{"formula": "KTlCu4Nb2S8", "sg": "Pm, #6", "xc": "r2SCAN meta-GGA", "remark": "doubtful", "mh* (harmonic average over directions) [m_e]": 1.235}
{"formula": "ZrSe3", "sg": "P21/m, #11", "case": "+1.5% (001) biaxial strain", "xc": "GFN1-xTB (tight binding)", "strain energy per atom [meV/atom]": 3.448, "avg. in-plane stress (+ = tension) [GPa]": 1.701}
{"formula": "TlGaO2Cl2", "sg": "C2/c", "xc": "DFT-LDA", "enthalpy of formation [eV per atom]": -1.37}
{"formula": "MoSnS4", "sg": "I-4, #82", "case": "in the unit cell of HfSnS4", "xc": "evGW0@PBEsol", "remark": "doubtful", "calculated energy band gap [eV]": 0.75}
{"formula": "LiCu3TiTe4", "sg": "P-43m", "xc": "DFT (PBEsol)", "mh* (harmonic average over directions) [m_e]": 0.409, "Hill shear modulus [GPa]": 15.19, "VRH-averaged elastic modulus E [GPa]": 40.92, "elastic stiffness coefficient c11 [GPa]": 66.97, "elastic stiffness coefficient c12 [GPa]": 33.16}
{"formula": "tetrataenite (NiFe)", "case": "+1.2% [001]/[100] shear strain", "xc": "TPSS", "calculated energy band gap [eV]": 0.00}
{"formula": "Mg2Cu3S4Te", "sg": "R3m", "case": "+3% uniaxial strain along [0001]", "xc": "r2SCAN-L", "density of states N(E) averaged over approximately EF ± 0.2 eV [states/eV per atom]": 0.661}
{"formula": "CoPb2", "sg": "I4/mcm, #140", "case": "in the unit cell of CoSn2", "xc": "HSE06 hybrid DFT", "density of states N(E) averaged over approximately EF ± 0.2 eV [states/eV per atom]": 0.353}
{"formula": "ordered Mg0.25Cd0.75S", "sg": "R3m, #160", "case": "-1.5% (10-10) biaxial strain", "xc": "r2SCAN meta-GGA", "calculated Eg (direct) [eV]": 1.883}
{"formula": "Hf2Ti3N4", "sg": "P-3m1, #164", "xc": "DFT (PBEsol)", "density of states N(E) averaged over approximately EF ± 0.2 eV [states/eV per atom]": 0.521, "Hill shear modulus [GPa]": 128.3, "VRH-averaged elastic modulus E [GPa]": 326.8, "elastic stiffness coefficient c11 [GPa]": 458.6, "elastic stiffness coefficient c12 [GPa]": 113.9, "elastic stiffness coefficient c13 [GPa]": 147.3}
{"formula": "Ta4CoSi", "sg": "I422, #97", "xc": "r2SCAN meta-GGA", "enthalpy of formation [eV per atom]": -0.43}
{"formula": "Pd2PtTe6", "sg": "R-3", "xc": "DFT-LDA", "cell volume per atom [Å3/atom]": 23.7}
{"formula": "ordered Hg0.2Zn0.8Te", "sg": "P3m1, #156", "xc": "DFT (PBEsol)", "ΘD (elastic) [K]": 197.2}
{"formula": "NaLiTe", "sg": "P4/nmm, #129", "xc": "PET-OMAD-S (machine-learned potential)", "cell volume per atom [Å3/atom]": 24.4, "measured": "NaLiTe (Pnma): volume = 25.07 Å³/atom (diffraction)"}
{"formula": "ordered W0.75Mo0.25SO", "sg": "Pm, #6", "case": "uniaxially strained by -3% along [100]", "xc": "BEEF-vdW", "cell volume per atom [Å3/atom]": 15.8}
{"formula": "ordered Mg0.5Zn0.5O", "sg": "P-6m2, #187", "case": "external pressure of 4.5 GPa", "xc": "DFT (PBEsol)", "length of lattice vector a [Å]": 3.442, "c [Å]": 4.238, "ρ [g/cc]": 4.647, "mean nearest-neighbour distance [Å]": 1.987, "min. O–1NN distance [Å]": 1.987, "longest O–X distance (X = first-shell neighbor) [Å]": 2.119}
{"formula": "Sc2C", "sg": "R-3m", "xc": "r2SCAN meta-GGA", "density of states N(E) averaged over approximately EF ± 0.4 eV [states/eV per atom]": 0.618, "Γ-point frequency of the computational cell's topmost phonon branch [cm-1]": 592.2}
{"formula": "AuF2", "sg": "Cmce, #64", "case": "uniaxially strained by -2% along [001]", "xc": "rVV10", "remark": "without LO-TO splitting", "highest Γ-point phonon frequency [cm-1]": 455}
{"formula": "ordered Hf3Te1.5Se0.5", "sg": "Amm2, #38", "xc": "r2SCAN+D3(BJ)", "average distance from Se to its 5 nearest neighbors [Å]": 2.765}
{"formula": "ScC2", "sg": "P6/mmm, #191", "xc": "MS0", "cell volume per atom [Å3/atom]": 8.5}
{"formula": "Ca2MgVO4", "sg": "Cmmm, #65", "xc": "DFT (PBEsol)", "remark": "not the ground state; doubtful", "mh* (harmonic average over directions) [m_e]": 4.142}
{"formula": "BaSnO3", "sg": "C2/m", "xc": "r2SCAN meta-GGA", "ρ [g/cc]": 6.057, "mean nearest-neighbour distance [Å]": 2.109, "length of lattice vector a [Å]": 14.21, "b-axis length [Å]": 3.372, "c [Å]": 7.313, "cell angle beta (conventional cell) [°]": 107.9, "measured": "BaSnO3 (cubic, Pm-3m): density = 7.24 g/cm³ (298 K)"}
{"formula": "Zr3Mg", "sg": "Pmmm, #47", "case": "in the unit cell of Zr3Zn", "xc": "r2SCAN meta-GGA", "remark": "doubtful", "Fermi velocity averaged over the Fermi surface [10⁵ m/s]": 3.126}
{"formula": "NbS2Br2", "sg": "P-1, #2", "xc": "SevenNet-l3i5+D3(BJ) (machine-learned potential)", "remark": "without LO-TO splitting", "highest Γ-point phonon frequency [cm-1]": 580}
{"formula": "CdCuOS", "sg": "P4/nmm, #129", "case": "+0.75% (100) biaxial strain", "xc": "DFT (PBEsol)", "density of states N(E) averaged over approximately EF ± 0.2 eV [states/eV per atom]": 0.309, "strain energy per atom [meV/atom]": 0.570, "avg. in-plane stress (+ = tension) [GPa]": 0.821}
{"formula": "Ca2ScSe3", "sg": "Immm", "case": "on the lattice of Ca2LaSe3", "xc": "HSE06 hybrid DFT", "density of states N(E) averaged over approximately EF ± 0.2 eV [states/eV per atom]": 0.382}
{"formula": "SnSb2Te4", "sg": "R-3m, #166", "case": "+1.2% (0001) biaxial strain", "xc": "HSE06 hybrid DFT", "calculated energy band gap [eV]": 0.48}
{"formula": "CaPbCl2I2", "sg": "P-1, #2", "xc": "rVV10", "mh* (harmonic average over directions) [m_e]": 1.391, "Hill shear modulus [GPa]": 4.49, "VRH-averaged elastic modulus E [GPa]": 12.30, "Poisson's ratio from the Hill-averaged bulk and shear moduli": 0.369, "isotropic aggregate VP [km/s]": 2.212}
{"formula": "CdSn2I6", "sg": "C2/m, #12", "case": "uniaxially strained by -1% along [100]", "xc": "rVV10", "remark": "without LO-TO splitting", "highest Γ-point phonon frequency [cm-1]": 131}
{"formula": "ZrS2", "sg": "R-3m", "case": "-1% biaxial strain in the (0001) plane", "xc": "PBEsol on HSE06 bands + SOC", "one-third of the trace of the electron mobility tensor at 300 K [cm²/Vs]": 45.52, "μn (∥ strain plane, avg., 300 K) [cm²/Vs]": 55.06, "electron mobility perpendicular to the strained plane at 300 K [cm²/Vs]": 26.45, "orientation-averaged mobility of holes at 300 K [cm²/Vs]": 24.62, "average hole mobility in the strained plane at 300 K [cm²/Vs]": 12.32, "mobility of holes along the normal to the strained plane at T = 300 K [cm²/Vs]": 49.21, "measured": "ZrS2 (C6 (CdI2 type), P-3m1): electron mobility = 4.3 cm²/(V s) (single crystal, 1.1e+18 carriers per cm³, in the basal plane, 298 K, Hall mobility, n-type)"}
{"formula": "Ba2SrAs2O8", "sg": "R-3m, #166", "xc": "PET-MAD-S 1.6+D3(BJ) (machine-learned potential)", "Hill shear modulus [GPa]": 39.93, "VRH-averaged elastic modulus E [GPa]": 103.5, "elastic stiffness coefficient c11 [GPa]": 127.9, "elastic stiffness coefficient c12 [GPa]": 56.12, "elastic stiffness coefficient c13 [GPa]": 55.60, "elastic stiffness coefficient c33 [GPa]": 180.1}
{"formula": "ordered PbS0.4Se0.6", "sg": "I4/mmm, #139", "case": "+1.5% (001) biaxial strain", "xc": "GW (G₀W₀@HSE06)", "calculated Eg (direct) [eV]": 0.878}